## CoFe in P-6m2
PET-OMat-S (machine-learned potential) results
remark: not the ground state
mean atomic volume: 10 Å3/atom
experiment: CoFe (Pm-3m): volume 11.66 Å³/atom (diffraction)

## Mn2Pb2SnO8 in C2, monoclinic
PBE+U results
mean atomic volume: 17 Å3/atom

## GeSi2O6 in C222, orthorhombic
rigid-ion Morse (force field) results
mean atomic volume: 15 Å3/atom

## NaYS2 in R-3m
r2SCAN results
mean atomic volume: 23 Å3/atom
experiment: volume 22.49 Å³/atom (302 K, diffraction)